InSbOF₅ (C2/m, No. 12) by DFT-PBEsol => V/N 15.8 Å3/atom
gold(III) oxide (Au₂O₃) (Fdd2, No. 43) by DFT-PBE (remark: doubtful) => length of lattice vector a 10.59 Å, lattice parameter b 12.97 Å, average nearest-neighbor distance ⟨dNN⟩ 1.997 Å; vs expt.: a = 10.52, b = 12.827, c = 3.838 Å (diffraction, on the paper's own axes)
Pb₃Sb (Pmmm, No. 47) by DFT (LDA) => V/N 28.3 Å3/atom
Ca₆BiSbN₂ (Fm-3m, No. 225) by DFT (LDA) (remark: doubtful: the gap is so narrow that the bands may be inverted) => directionally averaged hole effective mass (harmonic mean) 0.097 mₑ
lanthanum arsenate (LaAsO₄) (I4₁/amd, No. 141) by DFT (r2SCAN) => total (electronic + ionic) dielectric constant 10.5
Pb₂HfZrO₆ (P4/mmm, No. 123) by vdW-DF-cx (remark: doubtful) => directionally averaged hole effective mass (harmonic mean) 1.614 mₑ
WZrTe₄, isolated sheet by DFT (LDA) (remark: doubtful: it includes the strain energy of another functional's geometry) => E_f -0.27 eV/atom
Sn₅SiGe₆ (P3m1, No. 156), -3% biaxial strain parallel to (11-20), zero out-of-plane strain by DFT (LDA) (remark: doubtful) => elastic strain energy 23.00 meV per atom